DFT results

According to SG4, Ge1 Si5 W3 [C2] has a volume of 13.6 Å³ per atom.

According to PET-MAD-S 1.6 (machine-learned potential), LiLaTe2 [R-3m] has a volume of 31.6 Å³ per atom.

At the LDA+U level, Dy1 Na1 S2 [R-3m] shows a volume of 21.2 Å³ per atom.

At the MACE-MPA-0 (machine-learned potential) level, Pt5 Rh1 [Cmmm] (biaxial ε∥ = +1.5%, (010) plane) shows a volume of 15.6 Å³ per atom.

At the r2SCAN level, Ga4 Mg1 P4 S1 [R3m] shows a volume of 20.8 Å³ per atom.

According to PET-OMat-S (machine-learned potential), Zr2TiAu [P4/mmm] (+1.6% biaxial strain in the (100) plane) has a volume of 20.5 Å³ per atom.

At the HSE06 level, Mo2 Ta2 W3 [R-3m] shows a volume of 16.2 Å³ per atom.

According to PET-OMat-S (machine-learned potential), Be1 Se3 Zn2 [Imm2] has a volume of 21.4 Å³ per atom.

According to MS-B86bl, N1 W2 [Pmmn] has a volume of 12.1 Å³ per atom.

At the r2SCAN level, Pt2Si [Immm] shows a volume of 14.4 Å³ per atom. Experimentally, Pt2Si (I4/mmm) has a volume of 15.49 Å³/atom (diffraction).

According to PET-MAD-S 1.6+D3(BJ) (machine-learned potential), Ga2 In2 S3 Se1 [P3m1] (at 3 GPa) has a volume of 22.8 Å³ per atom.

According to r2SCAN+D3(BJ)+SOC, C1 Ta2 [Pnnm] has a volume of 13.6 Å³ per atom. When C1 Ta2 (P-3m1) is measured, the volume is 13.77 Å³/atom (293 K, diffraction).